{"formula": "GaAlSb2", "sg": "P21/m", "xc": "r²SCAN", "volume per atom [Å3/atom]": 29.6}
{"formula": "Ag1 Cu2 Hf3", "sg": "Cmm2", "xc": "r²SCAN", "DOS within ~0.4 eV of EF [states/eV per atom]": 0.498, "max. Γ phonon freq. (computed cell) [1/cm]": 177.9, "HfCu–HfAg mixing energy (P4/nmm endmembers as reference) [meV atom⁻¹]": 21.47}
{"formula": "Al1 C1 Ta2", "sg": "R3m", "xc": "PET-OMat-S (machine-learned potential)", "ΔEf [eV atom⁻¹]": -0.55}
{"formula": "Ag1 Cl6 Cs2 Ga1", "sg": "Fm3̄m", "xc": "HSE06", "calculated bandgap [eV]": 2.38}
{"formula": "MnP-type PtGe", "sg": "Pnma", "xc": "rMS-RPBEl", "DOS within ~0.4 eV of EF [states/eV per atom]": 0.267}
{"formula": "Al2 Ga1 Pd2", "sg": "C2/m", "xc": "rev-vdW-DF2", "calculated bandgap [eV]": 0.00}
{"formula": "ordered In₀.₅Ga₀.₂₅Al₀.₂₅P₀.₇₅Sb₀.₂₅", "sg": "Cm", "case": "-1% biaxial strain in the (001) plane", "xc": "PBEsol", "remark": "without LO-TO splitting", "highest phonon wavenumber at q = 0 (without LO–TO splitting) [1/cm]": 389}
{"formula": "Al1 Co4 Ta1", "sg": "F4̄3m", "xc": "PBEsol", "VRH Poisson's ratio": 0.317, "polycrystalline longitudinal sound velocity [km s⁻¹]": 6.092, "polycrystalline transverse sound velocity [km s⁻¹]": 3.154, "elastic Debye temperature θD [K]": 462.4}
{"formula": "Cd2Zn3Se3Te2", "sg": "R3m", "case": "+0.5% biaxial strain in the (11-20) plane", "xc": "PET-OMat-S (machine-learned potential)", "remark": "without LO-TO splitting", "highest phonon wavenumber at q = 0 (without LO–TO splitting) [1/cm]": 215}
{"formula": "Cu1 Mo1", "sg": "Pmmn", "case": "on the lattice of TaCu", "xc": "SCAN+rVV10", "calculated bandgap [eV]": 0.00}
{"formula": "PbS", "sg": "P21/m", "case": "at 1.5 GPa", "experimental value": "PbS (Fm-3m) at ambient pressure: volume 26.15 Å³/atom (diffraction)", "xc": "HSE06", "volume per atom [Å3/atom]": 28.7}
{"formula": "C1 In1 Ti2 Y1", "sg": "P4/mmm", "xc": "PET-OMat-S (machine-learned potential)", "B0 [GPa]": 112}
{"formula": "La1 O4 Ta1", "sg": "Cmc2₁", "case": "+1.5% biaxial strain in the (100) plane", "xc": "r²SCAN", "lowest optical-branch frequency at the BZ center (negative for an imaginary mode) [1/cm]": 65.18}
{"formula": "N3 Sc1 V2", "sg": "Immm", "xc": "BEEF-vdW", "remark": "doubtful: it includes the strain energy of another functional's geometry", "ΔEf [eV atom⁻¹]": -1.19}
{"formula": "Cd1 Cs1 O4 Rb1 Zn2", "sg": "Cm", "xc": "r²SCAN+D4", "remark": "doubtful: it includes the strain energy of another functional's geometry", "ΔEf [eV atom⁻¹]": -1.45}
{"formula": "Ge3 Pb1", "sg": "I4̄2d", "xc": "HSE06", "DOS within ~0.4 eV of EF [states/eV per atom]": 0.046}